DFT results

Calculations on KCoF3 (P4/mmm) (+1.6% uniaxial strain along [110]) with PBEsol (remark: doubtful) yield an average DOS within approximately ±0.4 eV of the Fermi level of 0.663 states/eV per atom.
Calculations on LiNaO (P4/nmm, no. 129) with PBEsol yield a mass density of 2.525 g/cm^3, an average nearest-neighbor distance ⟨d_NN⟩ of 2.117 Å, a unit-cell parameter a of 3.363 Å, a unit cell dimension c of 5.342 Å and a ⟨d⟩ from the Li site to its 4 NNs of 1.988 Å.
With HSE06@PBE, we obtain for CsPbF3 (cesium lead trifluoride) (Pm-3m, no. 221) (fixed CsCaF3 cell) a calculated VBM–CBM gap of 2.3 eV.
When CoSi2 (Fm-3m) is measured, the volume is 12.87 Å³/atom (diffraction). Calculations on fluorite-type CoSi2 (Fm-3m) with LDA yield a mean atomic volume of 12 Å³/atom.
With r²SCAN, we obtain for TiMo (Cmmm, no. 65) an average DOS within approximately ±0.2 eV of the Fermi level of 1.116 states/eV per atom and a mean magnitude of the group velocity on the Fermi surface of 4.616 10⁵ m/s.
Measurements on HgSe (F-43m) find a highest zone-centre phonon of 133 cm⁻¹ (90 K, Raman scattering). Calculations on cinnabar-type mercuric selenide with PET-OMat-S+D3(BJ) (machine-learned potential) (remark: without LO-TO splitting) yield a highest optical phonon frequency at Γ of 209 cm^-1.
Calculations on HfZrC2 (P4/mmm) with PBEsol yield a formation energy of -1.0 eV per atom.
With MACE-MPA-0 (machine-learned potential), we obtain for AuPdIn8 (C222, no. 21) a Voigt–Reuss–Hill shear modulus of 6.78 GPa, a Hill Young's modulus E_H of 19.32 GPa, a Poisson's ratio ν_H in the Hill approximation of 0.424, an aggregate compressional wave velocity V_P of 2.523 km/s, a transverse elastic wave velocity in the polycrystal of 0.915 km/s and an elastic-constant Debye temperature T_D of 105.8 K.
When Mn4N (Pm-3m) is measured, the saturation moment per atom is 0.2 μB (0 K). With PBE, we obtain for epsilon-tetramanganese nitride (remark: doubtful) a net magnetic moment μ of 0.3 μB/atom.
With r²SCAN, we obtain for Mn3TeO6 (R-3) (remark: not the ground state) a net magnetic moment μ of 1.5 μB/atom.
Calculations on LaYO3 (lanthanum yttriate) (P-3m1, no. 164) (+1% biaxial strain parallel to (10-10)) with PBEsol yield a calculated VBM–CBM gap of 3.9 eV.
With PBE, we obtain for VTaC2 (R-3m) (+1.5% uniaxial strain along [0001]) a unit-cell parameter a of 3.068 Å, a unit cell dimension c of 15.11 Å, a mass density of 10.35 g/cm^3, an average nearest-neighbor distance ⟨d_NN⟩ of 2.156 Å, a shortest V nearest-neighbour distance of 2.139 Å and a maximum distance from V to its first-shell neighbors of 2.139 Å.
In experiments on unstrained YCo5 (CaCu5 type, P6/mmm), the ordered moment is 1.72 μB (for Co, 3g site, neutron diffraction). Calculations on YCo5 (P6/mmm) (+2.25% biaxial strain in the (0001) plane, other dimensions held) with PBEsol yield an average DOS within approximately ±0.2 eV of the Fermi level of 1.566 states/eV per atom, a spin polarization near the Fermi level of -81.07 %, a maximum atom-resolved spin moment of 1.617 Bohr magnetons, an elastic strain energy of 13.94 meV atom⁻¹ and a direction-averaged in-plane stress σ_ip (positive for tension) of 7.098 GPa.
Measurements on InAs (F-43m) find a band gap of 0.36 eV. Calculations on InAs (P4/mmm) with r²SCAN yield a calculated VBM–CBM gap of 0.0 eV.
Calculations on zinc-blende GaSb (F-43m) (+2.4% biaxial strain in the (110) plane, other dimensions held) with LDA yield an average nearest-neighbor distance ⟨d_NN⟩ of 2.655 Å, a shortest Sb nearest-neighbour distance of 2.655 Å and a maximum distance from Sb to its first-shell neighbors of 2.674 Å.
With r²SCAN, we obtain for Ta6CN5 (P2/m, no. 10) a mean atomic volume of 11 Å³/atom.
Calculations on GaAl2N2As (P3m1, no. 156) with PET-OMat-S (machine-learned potential) yield a mean atomic volume of 15 Å³/atom.
Calculations on ZrBr4 (P2/c) (+1.5% biaxial strain in the (001) plane) with rev-vdW-DF2 yield a calculated VBM–CBM gap of 2.7 eV.
With LDA, we obtain for Cd3MgZn2O6 (P31m, no. 157) (+1% [11-20] uniaxial strain, lateral dimensions fixed) a calculated VBM–CBM gap of 0.3 eV.
Calculations on InAlAsSb (Pmm2, no. 25) (+0.75% biaxial strain parallel to (100)) with PBE yield an elastic strain energy of 0.865 meV atom⁻¹ and a direction-averaged in-plane stress σ_ip (positive for tension) of 0.636 GPa.
Calculations on H2O (dihydrogen monoxide) (P4_2nm, no. 102) (+3.6% [001] uniaxial strain, lateral dimensions fixed) with LDA yield an electron band mass of 0.42 m0.
Calculations on WVO4 (P2/m, no. 10) (+1.5% uniaxial strain parallel to [001]) with r²SCAN yield an average DOS within approximately ±0.4 eV of the Fermi level of 0.336 states/eV per atom and a maximum atom-resolved spin moment of 1.451 Bohr magnetons.
Experiment gives CsPbI3 (Pnma) a bulk modulus of 14 GPa (powder, synchrotron XRD in a diamond anvil cell). Calculations on alpha-caesium lead iodide with revPBE yield a bulk modulus B_0 of 13 GPa.
Calculations on δ′-niobium mononitride (P6_3/mmc, no. 194) with rev-vdW-DF2 (remark: doubtful) yield a mean magnitude of the group velocity on the Fermi surface of 4.037 10⁵ m/s.